Calculated properties

Formula; Space group; System; Functional; Result; experimental value
HfTiO4 (hafnium titanate); P2_1, monoclinic; -; DFT-PBEsol; electron effective mass 1.91 m_e; -
SeTe3W2; Pm, monoclinic; -; PBE+D3(BJ); volume 23.7 Å³/atom; -
Pb2Pt; I4/mcm, tetragonal; -; DFT (LDA); density of states within about 0.2 eV of the Fermi level 0.481 states/eV per atom; -
STeW; R3m, rhombohedral; under 1 GPa; TASK; hole mass (harmonic mean over directions) 0.657 m_e; -
K2TaNbO6; Amm2; -; LAK; formation energy -2.97 eV/atom; -
wurtzite zinc(II) sulfide; P6_3mc, hexagonal; -; DFT-PBE; "elastic constant C33 133.4 GPa; elastic constant C44 27.54 GPa"; C33 140 GPa (single crystal, ultrasonic), C44 28.6 GPa
Be3MgO4; I-42m; -; PBE0; calculated smallest direct gap 8.457 eV; -
S3Sb4Te3; C2/m, monoclinic; (100)-plane biaxial strain: -1.5%; PBE+D3(BJ); "lattice constant a 20.42 Å; lattice constant b 4.011 Å; lattice constant c 6.802 Å; density 5.774 g/cm³; mean distance to the nearest neighbour 2.757 Å; shortest distance from Sb to its first shell of neighbours 2.587 Å"; -